First-principles data

V2FeO4 (Fd-3m, #227) by HSEsol => theoretical least direct gap 1.87 eV
Bi2Pb3S6 (Cmcm, #63) by PBE0 (remark: it relaxed far from the starting structure) => theoretical least direct gap 1.80 eV
lorándite TlAsS2 by r2SCAN+rVV10, corrected for spin-orbit coupling => theoretical least direct gap 1.85 eV [experiment: band gap = 2.25 eV (lorandite, single crystal, polarized optical spectroscopy)]
GaF3 (R-3c), on the r2SCAN structure by G₀W₀@PBE => theoretical least direct gap 9.68 eV [experiment: band gap = 9.8 eV]
magnesium tetraboride (Pnma, #62) by AM05 => theoretical least direct gap 0.79 eV
InNaSe2 (R-3m, #166), using the r²SCAN-relaxed structure by CAM-B3LYP => theoretical least direct gap 4.46 eV
wurtzite aluminum nitride, using the r²SCAN-relaxed structure by CAM-B3LYP => theoretical least direct gap 8.97 eV [experiment: band gap = 6.2 eV (adamantine, 300 K)]
Ba3Sr2Ti5O15 (C2/m) by revPBE+D3 => theoretical least direct gap 1.98 eV [experiment: Ba0.6Sr0.4TiO3 (alloy, Pm-3m): smallest direct gap = 3.55 eV (film, optical transmission)]
tetrapotassium hexaniobate (Pna2_1, #33) by r2SCAN0 => theoretical least direct gap 5.52 eV [experiment: band gap = 3.4 eV (layered structure)]
bismoclite (bismuth oxychloride) by HSE06, corrected for spin-orbit coupling => theoretical least direct gap 3.91 eV [experiment: smallest direct gap = 3.5 eV (298 K, optical absorption)]
rhodium(III) sulfide (Pbcn, #60) by AM05 => theoretical least direct gap 0.23 eV [experiment: band gap = 0.8 eV (orthorhombic, thermal gap)]
magnesium aluminate spinel, using the r²SCAN-relaxed structure by PBE0 => theoretical least direct gap 7.93 eV
Cs2AgInCl6 double perovskite (Fm-3m), on the r2SCAN+rVV10 structure by HSE06 with spin-orbit coupling => theoretical least direct gap 2.35 eV
lanthanum phosphate (P2_1/c, #14) by revPBE => theoretical least direct gap 4.38 eV [experiment: optical gap = 8.0 eV (host exciton creation energy near 10 K)]
BiTl2P2S7 (C2/c, #15) by r2SCAN+D4 => theoretical least direct gap 2.40 eV
SnCdNa2S4 (C2, #5), structure from r2SCAN with the rVV10 vdW correction by G₀W₀@r2SCAN, plus r2SCAN's shift by spin-orbit coupling => theoretical least direct gap 3.59 eV